{"formula": "BaFeNiP2O8", "sg": "#146", "xc": "PBEsol", "formation energy [eV/atom]": -2.1}
{"formula": "ordered Cs0.75Na0.25Te", "sg": "#71", "case": "-0.8% uniaxial strain along [001]", "xc": "PBEsol", "volume [Å³/atom]": 47}
{"formula": "trizinc diantimonide (Zn3Sb2)", "sg": "#12", "case": "-2.4% biaxial strain in the (010) plane", "xc": "r2SCAN-L", "density of states within about 0.2 eV of the Fermi level [states/eV per atom]": 0.040}
{"formula": "Mn3Co4Ni5", "sg": "#25", "xc": "PBEsol", "net magnetic moment [μB/atom]": 1.0}
{"formula": "Hf2ZrSnTe6S2", "sg": "P2/m", "case": "on the lattice of Hf2TiSnTe6S2", "xc": "rev-vdW-DF2", "density of states within about 0.4 eV of the Fermi level [states/eV per atom]": 0.344}
{"formula": "CuAu-ordered copper indium sulfide", "sg": "#115", "case": "+1% uniaxial strain along [110], other dimensions held", "xc": "PBEsol", "energy relative to the unstrained cell [meV/atom]": 0.468, "uniaxial stress, positive in tension [GPa]": 0.934}
{"formula": "PdAuAg2In6", "sg": "#3", "case": "on the lattice of PdAuAg2Sn6", "xc": "PBEsol", "density of states within about 0.2 eV of the Fermi level [states/eV per atom]": 0.397}
{"formula": "C10H22Cl4Se2Sn", "sg": "#15", "measured": "volume 11.67 Å³/atom (120 K, diffraction)", "xc": "r2SCAN+D3(BJ)", "volume [Å³/atom]": 11}
{"formula": "Mo5Re", "sg": "#12", "xc": "LDA", "calculated band gap [eV]": 0.0}
{"formula": "CuMnO2", "sg": "#2", "case": "+1% uniaxial strain along [100]", "xc": "HSE06", "longest distance from Mn to its first shell of neighbours [Å]": 1.933, "mean transverse strain [%]": -0.265}
{"formula": "Ta4V6GeSi", "sg": "#164", "xc": "PET-OMAD-S (machine-learned potential)", "remark": "without LO-TO splitting", "highest zone-center phonon frequency [cm-1]": 424}
{"formula": "CdHgZn2Te4", "sg": "#6", "xc": "Stillinger-Weber (force field)", "bulk modulus [GPa]": 48}
{"formula": "Ga4TaNb3O16", "sg": "#5", "case": "-3.6% uniaxial strain along [001], other dimensions held", "xc": "HSE06", "mean distance to the nearest neighbour [Å]": 1.895, "shortest distance from Nb to its first shell of neighbours [Å]": 1.873, "longest distance from Nb to its first shell of neighbours [Å]": 2.140}
{"formula": "Zr2Ni3", "sg": "#64", "xc": "r2SCAN", "elastic Debye temperature [K]": 331.0}
{"formula": "CoCu3Ni4", "sg": "#123", "xc": "r2SCAN", "volume [Å³/atom]": 11}
{"formula": "MoRu4Co3", "sg": "Cmm2", "case": "at 1.5 GPa", "xc": "PBEsol", "density of states within about 0.2 eV of the Fermi level [states/eV per atom]": 1.142, "spin polarisation near the Fermi level [%]": 4.15, "largest spin moment on one atom [μB]": 0.557}
{"formula": "CdIn4P4Se", "sg": "#160", "xc": "r2SCAN", "mean electron effective mass [m_e]": 0.07}
{"formula": "Bi2In2Te3S3", "sg": "Pm", "xc": "HSE06+D3", "volume [Å³/atom]": 29}
{"formula": "TaNbRh6", "sg": "P4/mmm", "xc": "PET-OMAD-S (machine-learned potential)", "volume [Å³/atom]": 14}
{"formula": "Pb2CdBi2", "sg": "#139", "xc": "PET-OMAD-S (machine-learned potential)", "remark": "without LO-TO splitting", "highest zone-center phonon frequency [cm-1]": 103}
{"formula": "InMnVF6", "sg": "#149", "case": "-1.2% uniaxial strain along [11-20]", "xc": "HSE06", "net magnetic moment [μB/atom]": 0.8}
{"formula": "TcPt3O6", "sg": "#65", "case": "+1.5% biaxial strain in the (010) plane", "xc": "PBEsol", "volume [Å³/atom]": 11}
{"formula": "tetragonal TiIr", "xc": "OFR2", "density of states within about 0.2 eV of the Fermi level [states/eV per atom]": 0.928, "mean Fermi velocity [10⁵ m/s]": 4.309}
{"formula": "Sc4PdPt2Ga", "sg": "#166", "xc": "LAK", "density of states within about 0.2 eV of the Fermi level [states/eV per atom]": 0.510}
{"formula": "Hf6CSb", "sg": "#148", "xc": "HISS", "volume [Å³/atom]": 20}
{"formula": "SnPt2O6", "sg": "#12", "case": "+4.5% shear strain between [001] and [010]", "xc": "HSE06+D3", "calculated smallest direct gap [eV]": 3.560, "energy relative to the unstrained cell [meV/atom]": 5.112, "shear stress [GPa]": 2.935}
{"formula": "Ir2Co3PtAl2", "sg": "Pmmm", "case": "-1% biaxial strain in the (001) plane", "xc": "r2SCAN", "longest distance from Ir to its first shell of neighbours [Å]": 2.736, "strain normal to the (001) plane [%]": 1.141}
{"formula": "COSe", "sg": "R3m", "case": "on the lattice of COS", "xc": "HSE06+D3", "calculated band gap [eV]": 5.1}
{"formula": "Ta5Fe", "sg": "#65", "xc": "PBEsol+DMFT", "largest lasting moment of a d shell in the paramagnet [μB]": 0.376, "largest instantaneous moment of a d shell [μB]": 1.825, "mass enhancement of the quasiparticles": 1.135}
{"formula": "Cu4In2Al2S6TeSe", "sg": "#1", "case": "at 1.5 GPa", "xc": "HSE06", "volume [Å³/atom]": 21}
{"formula": "In2PAs", "sg": "R-3m", "xc": "r2SCAN+D3(BJ)", "hole mass (harmonic mean over directions) [m_e]": 0.104}
{"formula": "tetragonal hafnium oxide", "case": "+1.5% shear strain between [001] and [110]", "measured": "unstrained HfO2 (monoclinic, P21/c): smallest direct gap 5.61 eV (powder, 300 K, diffuse reflectance)", "xc": "r2SCAN0", "calculated smallest direct gap [eV]": 7.578}